Calculated properties

| Crystal | Space group | Case | experimental value | Method | Remark | Result |
|---|---|---|---|---|---|---|
| molybdenum(IV) telluride | P21/m, no. 11 | 2D slab, 1 layer | - | PBE+D3(BJ) | - | energy of cleavage 0.58 J m⁻² |
| low quartz (silicon(IV) oxide) | - | (0001) face, 16.3 Å film | bulk SiO2 (P42/mnm): optical gap 8.75 eV (single crystal, 290 K, optical absorption threshold) | PBEsol | - | computed E_g^dir 3.871 eV |
| ordered PtSi0.25Ge0.75 | Pm, no. 6 | Va_Pt (q = 0) (site 1 of 4), 32-atom cell, from the pure elements | - | PBEsol | - | defect formation energy 1.21 eV |
| Cd3SSeTe | P3m1, no. 156 | (11-20) face, 6.6 Å film | - | PBE | - | IP 5.59 eV |
| ZnPbNP | P3m1, no. 156 | - | - | rVV10 | - | mean density of states in a window of roughly ±0.2 eV centred on E_F 0.350 states/eV per atom; ⟨v_F⟩ 3.535 10⁵ m/s |
| layered hexagonal AlN | P63/mmc | - | AlN (hexagonal, P63mc): formation enthalpy -318.6 kJ/mol | PBE | - | heat of formation -1.30 eV atom⁻¹ |
| AgAl | P-6m2, no. 187 | (11-20) face, 8.9 Å film | - | PBE+D3(BJ) | doubtful: it includes the strain energy of another functional's geometry | surface energy per unit area 1.34 J m⁻² |
| Cd6Te2S3Se | Cm, no. 8 | - | - | PBEsol | - | average volume per atom 28.3 A^3/atom |
| Ba2LaRuO6 | R-3, no. 148 | - | - | PBEsol | - | heat of formation -2.47 eV atom⁻¹ |
| disodium selenate | Fddd, no. 70 | Va_Se (q = 0), 28-atom cell | - | PBEsol | - | computed largest energy gap near the Fermi level 1.909 eV; computed HOMO-LUMO energy gap ΔE_HL 1.909 eV |
| HgZnSSe | R3m, no. 160 | (11-20) face, 16.3 Å film | - | MACE-MPA-0 (machine-learned potential) | - | surface energy per unit area 0.22 J m⁻² |
| Zr5Al2C3 | R-3m, no. 166 | N_C (site 1 of 2), 1 in 9 | - | PBEsol | doubtful: it relaxed to a cell whose proportions differ from the given one's by over 8% | mean density of states in a window of roughly ±0.4 eV centred on E_F 0.334 states/eV per atom |
| CsCd4As3 | R-3m, no. 166 | Va_As (q = 0) (4-fold site), 32-atom cell | - | r2SCAN | - | average outward relaxation of the first-neighbor shell around the defect -0.131 Å; largest displacement of a host atom 1.318 Å |
| ZrGe2SiO8 | Pmmm, no. 47 | - | - | B3LYP | - | computed band gap 3.23 eV |
| Sn2GeZnO4 | Pm, no. 6 | - | - | rVV10 | - | heat of formation -1.29 eV atom⁻¹ |
| ordered Si0.5Ge0.125Sn0.375 | R3m, no. 160 | Sn_Si (q = 0) (next to 4 Si), 32-atom cell, from the pure elements | - | PET-MAD-S 1.6 (machine-learned potential) | - | defect formation energy 0.02 eV |
| MoSeTe | P-6m2, no. 187 | Se_Te (q = 0), 24-atom cell | - | HSE06@PBE | - | computed largest energy gap near the Fermi level 0.993 eV; computed HOMO-LUMO energy gap ΔE_HL 0.993 eV |
| WSeTe | P63mc | sheet, 1 layer | - | rev-vdW-DF2 | doubtful | IP 5.50 eV |
| TaAsP | C2/m, no. 12 | (100) face, 8.0 Å film | - | PBE | - | surface energy per unit area 1.33 J m⁻² |
| InGa2AsSb2 | P3m1, no. 156 | - | - | BLYP | - | mean density of states in a window of roughly ±0.4 eV centred on E_F 0.076 states/eV per atom |
| V2SnGeH2 | Pmm2, no. 25 | - | - | PBEsol | - | average volume per atom 11.3 A^3/atom |
| potassium tetrathioantimonate | I-43m, no. 217 | (001) face, 15.3 Å film | - | PW91 | - | E_vac − E_CBM 3.34 eV |
| Al2Ga6Te3Se3S2 | Pm, no. 6 | - | - | PBE+D3(BJ) | - | harmonic mean of the directional hole effective masses 0.264 mₑ; energy of mixing ΔE_mix (reference states: Ga8Te3Se3S2 and Al8Te3Se3S2, both in space group Pm) 1.377 meV per atom |
| Li6TeO6 | R-3 | (10-11) surface, 15.0 Å film | - | PBE | - | surface energy per unit area 0.47 J m⁻² |
| gallium(III) antimonide | - | (10-10)-oriented film, about 8 Å thick, with P for the outermost Sb | - | PBE | - | computed band gap 0.69 eV |
| magnesium metaniobate | P-421m, no. 113 | - | MgNb2O6 (columbite, Pbcn): density 5.04 g/cm³ | PBE | - | a-axis lattice constant 4.759 Å; c lattice constant 9.375 Å; crystallographic density D_x 4.788 g/cm³; ⟨d_NN⟩ 1.935 Å; closest atom–atom distance 1.835 Å |
| BiSb3Se2Te4 | Cm, no. 8 | - | - | PET-OMat-S (machine-learned potential) | doubtful: it includes the strain energy of another functional's geometry | heat of formation -0.20 eV atom⁻¹ |
| 3C-metallic silver | - | Mg_Ag, 1 in 27 | - | PBEsol | - | energy of substitution -0.58 eV |
| SnGe3S6Se2 | R-3m | - | - | PET-OMAD-S (machine-learned potential) | - | Debye temperature derived from elastic moduli 314.1 K |
| ordered Hf0.75Ti0.25C | R-3m, no. 166 | (11-20) face, 8.0 Å film | - | PBE | doubtful: it includes the strain energy of another functional's geometry | surface energy per unit area 3.59 J m⁻² |
| SnSi2Ge3 | I-4m2, no. 119 | (100) face, 8.2 Å film, hydrogen-capped | - | PBEsol | - | E_vac − E_CBM 3.57 eV |
| ordered GaP0.5Sb0.5 | - | (11-20)-oriented film, about 8 Å thick, with Bi for the outermost Sb | - | PBEsol | - | IP 4.60 eV |